DFT results

W2TiMoSi4 in Pm was studied in r²SCAN, where its phonon-limited resistivity at 300 K equals 75.5 μΩ cm. orthorhombic La2S2BrI in Pmm2, orthorhombic was studied in r²SCAN+D4, where its hole mass (harmonic mean over directions) equals 0.837 m_e. MoSi2-type PdTi2 was studied in DFT-LDA, where its density of states within about 0.2 eV of the Fermi level equals 0.615 states/eV per atom, its mean Fermi velocity equals 4.244 10⁵ m/s, its Drude plasma energy (mean over directions) equals 4.622 eV, its Drude plasma energy (in the basal plane) equals 4.840 eV, its Drude plasma energy (along c) equals 4.149 eV and its resistivity times mean free path, ρλ (mean over directions) equals 11.00 10⁻¹⁶ Ω m². orthorhombic BiSnCaBa in Pmmm, orthorhombic was studied in PET-OMat-S (machine-learned potential) (remark: doubtful: the cell and its end members may not have kept one structure), where its energy of mixing from Ca2SnBi and Ba2SnBi in the P4/mmm structure equals 43.61 meV/atom. tetragonal Ge2Si in I41/amd, tetragonal (+2% isotropic strain within the (110) plane) was studied in MS2, where its theoretical band gap equals 0.51 eV. Within HSE, orthorhombic WTiN2 in Pmmn, orthorhombic (remark: doubtful: it includes the strain energy of another functional's geometry) is found to have an energy of formation of -1.04 eV/atom. tetragonal In3NaP2Te2 in P-4m2, tetragonal (-3% isotropic strain within the (001) plane) was studied in DFT-LDA, where its volume equals 29.3 Å³/atom. Mo3RuN4 in P-3m1 was studied in DFT-LDA, where its energy of formation equals -0.58 eV/atom. orthorhombic WZr2Ge2Si4 in C222, orthorhombic was studied in HSE, where its theoretical band gap equals 0.00 eV. Within PET-OMat-S (machine-learned potential), tetragonal In2AuSrGe in I4mm, tetragonal (+1% [110] uniaxial strain, lateral dimensions fixed) is found to have a lowest optical phonon at the zone centre (negative if imaginary) of 48.10 cm⁻¹. Within rMS-RPBEl, NbVF6 in I4/mmm (remark: doubtful: the run may have ended in a false, metastable or unconverged electronic or spin state) is found to have a density of states within about 0.4 eV of the Fermi level of 0.519 states/eV per atom and a largest spin moment on one atom of 2.437 μB. Within PET-OMat-S (machine-learned potential), tetragonal CuTa in P4/nmm, tetragonal is found to have a lowest optical phonon at the zone centre (negative if imaginary) of 101.8 cm⁻¹. Within HSE, GaAl5As6 in C222 (on the lattice of GaAl5P6) is found to have a theoretical band gap of 1.91 eV. Within GGA-PBEsol, SnGe2 in P-3m1 (+0.5% biaxial strain in the (0001) plane) is found to have a volume of 26.9 Å³/atom. rhombohedral SnAu2Sb in R-3m, rhombohedral was studied in GGA-PBEsol, where its bulk modulus equals 91 GPa. monoclinic CdZn3Ba2O6 in C2, monoclinic was studied in r²SCAN+D3(BJ)-ATM, where its volume equals 13.9 Å³/atom. Within PET-OMat-S (machine-learned potential), orthorhombic Pd4Si in Cmmm, orthorhombic is found to have a bulk modulus of 152 GPa. Experiment gives Pd4Si (amorphous) a bulk modulus of 182 GPa (293 K). AuAg4 in Immm was studied in HSE, where its density of states within about 0.2 eV of the Fermi level equals 0.212 states/eV per atom. Within PBEsol+DMFT, tetragonal Al5CoW in P4/mmm, tetragonal is found to have a largest lasting moment of a d shell in the paramagnet of 0.073 μB, a largest instantaneous moment of a d shell of 1.292 μB and a mass enhancement of the quasiparticles of 1.046. hexagonal NiTiAs in P63/mmc, hexagonal (in the unit cell of HfNiAs) was studied in HSE12s, where its net moment equals 0.05 μB/atom. Within r²SCAN+D3(BJ), cubic Ca3SbBr3 in Pm-3m, cubic is found to have a mean electron mass of 0.41 m_e. BaScPdCd in R3m was studied in MACE-MPA-0 (machine-learned potential), where its energy of formation equals -0.38 eV/atom. antifluorite lithium oxide (+0.8% isotropic strain within the (110) plane) was studied in AM05, where its volume equals 8.3 Å³/atom. In experiments on unstrained Li2O (Fm-3m), the volume is 8.26 Å³/atom (diffraction). tetragonal AgNi3Ru2 in P4/mmm, tetragonal was studied in r²SCAN, where its volume equals 12.6 Å³/atom.